{"formula": "Al1 Ga2 Sb3", "sg": "Imm2", "case": "(100) surface plane, 6.6 Å film", "xc": "HSE06@PBE", "calculated Eg [eV]": 0.64}
{"formula": "Ga1 In3 N7 Sc3", "sg": "Cm", "case": "neutral N vacancy defect (site 2 of 7), 42-atom cell", "xc": "PBEsol", "mean outward NN displacement Δr around the defect [Å]": 0.075, "largest displacement of a host atom [Å]": 0.165}
{"formula": "Zn5S3Te2", "sg": "C2", "xc": "PBEsol", "formation enthalpy [eV atom⁻¹]": -0.62}
{"formula": "Cd1 Cl4 Mn1", "sg": "P2/m", "xc": "r2SCAN+rVV10", "maximum spin magnetic moment on a single atom [μ_B]": 4.534}
{"formula": "S1 Se3 Ta1 W1", "sg": "P3m1", "case": "neutral W vacancy defect, 24-atom cell, from the pure elements", "xc": "LDA", "remark": "doubtful: it includes the strain energy of another functional's geometry", "E_f [eV]": 5.09}
{"formula": "TlSe-type TlInTe₂", "xc": "LDA", "remark": "doubtful: it includes the strain energy of another functional's geometry", "formation enthalpy [eV atom⁻¹]": -0.26}
{"formula": "Co4SiV", "sg": "Pmc21", "xc": "PET-OMat-S (machine-learned potential)", "bulk elastic modulus [GPa]": 217}
{"formula": "ordered Cd₀.₅Zn₀.₅Te", "sg": "P3m1", "case": "under +2% of biaxial strain in the (0001) plane", "xc": "PBE", "unit cell dimension a [Å]": 4.601, "c [Å]": 7.333}
{"formula": "C4 Si1", "sg": "R3m", "case": "neutral C vacancy defect (site 7 of 8), 40-atom cell", "xc": "rSCAN", "remark": "doubtful", "net magnetic moment of the simulation cell (spin only) [μ_B]": 0.375, "maximum spin magnetic moment on a single atom [μ_B]": 0.095}
{"formula": "GaAlAsP", "sg": "Pm", "xc": "SCAN", "remark": "doubtful: it includes the strain energy of another functional's geometry", "mixing energy relative to GaAlAs₂ and GaAlP₂ in the Pmn21 structure [meV per atom]": 7.008}
{"formula": "Fe1 Ni1", "sg": "P4/nmm", "lab value": "Fe1 Ni1 (P4/mmm): volume = 11.49 Å³/atom (diffraction)", "xc": "PBE", "cell volume per atom [Å3/atom]": 11.4}
{"formula": "Co3 Fe3 Ni1 Pd2", "sg": "P31m", "case": "(101̄0) surface plane, 3.8 Å film", "xc": "EAM (force field)", "surface energy [J/m^2]": 1.95}
{"formula": "Al1 Sb1", "case": "(110) surface plane, 10.9 Å film", "lab value": "electron affinity = 3.65 eV (single crystal, (110) face, photoelectric threshold minus gap)", "xc": "PBEsol", "CBM depth below vacuum [eV]": 4.42}
{"formula": "ordered Ge₀.₁₂₅Si₀.₈₇₅", "sg": "Pm", "case": "neutral Si vacancy defect (site 3 of 7), 32-atom cell, Ge-rich", "xc": "PBEsol", "remark": "doubtful", "E_f [eV]": 3.19}
{"formula": "Ge1 N8 Si3 Zn4", "sg": "P1", "case": "neutral Si vacancy defect (site 2 of 3), 32-atom cell", "xc": "LDA", "remark": "doubtful: the moment doesn't fit the electron count, so bands are partly filled on this k-mesh", "net magnetic moment of the simulation cell (spin only) [μ_B]": 2.877, "maximum spin magnetic moment on a single atom [μ_B]": 0.665}
{"formula": "ordered Si₀.₆₂₅Ge₀.₃₇₅", "sg": "P4̄3m", "xc": "PET-OMAD-S (machine-learned potential)", "Hill-averaged shear modulus GH [GPa]": 47.07, "aggregate Young's modulus Y (VRH) [GPa]": 118.0, "elastic stiffness constant C11 [GPa]": 124.9, "elastic stiffness constant C12 [GPa]": 57.07, "elastic stiffness constant C44 [GPa]": 58.62, "Hill-averaged Poisson ratio": 0.253}
{"formula": "Cu1 Mn1 O2", "sg": "P1̄", "case": "Li incorporated on the Cu sublattice, 1 in 8", "xc": "HSE03", "calculated max. energy gap near EF [eV]": 1.833, "calculated highest occupied to lowest unoccupied eigenvalue gap [eV]": 1.833, "net magnetic moment of the simulation cell (spin only) [μ_B]": 0.000, "maximum spin magnetic moment on a single atom [μ_B]": 3.734}
{"formula": "β-MgCl₂", "sg": "P3̄m1", "lab value": "volume = 22.68 Å³/atom (diffraction)", "xc": "PBE+D3(BJ)", "cell volume per atom [Å3/atom]": 22.1}
{"formula": "Hf2TiVN4", "sg": "P2/m", "case": "Bi substituting for V, 1 in 4", "xc": "PBE", "remark": "doubtful", "ΔE_sub [eV]": 6.68}
{"formula": "Sn4SiGe5", "sg": "Imm2", "case": "Sb substituting for Sn (site 2 of 4), 25% Sb", "xc": "PW91", "DOS near EF (about ±0.4 eV) [states/eV per atom]": 0.255}
{"formula": "Mo1 Re1 S4", "sg": "C2/m", "case": "nanosheet, 1 layer", "xc": "PBE+D3(BJ)", "vacuum work function [eV]": 4.48}
{"formula": "Ga2 Ge2 Sc1 Zr1", "sg": "Amm2", "case": "(010) surface plane, 9.7 Å film", "xc": "PBEsol", "surface energy [J/m^2]": 1.38}
{"formula": "MoGeSi", "sg": "I4mm", "case": "(110) surface, 4.6 Å film", "xc": "PBEsol", "vacuum work function [eV]": 4.31}
{"formula": "Co1 Ir1 Si4", "sg": "R3̄m", "case": "(112̄0) surface plane, 7.7 Å film", "xc": "PBE", "DOS near EF (about ±0.2 eV) [states/eV per atom]": 0.500}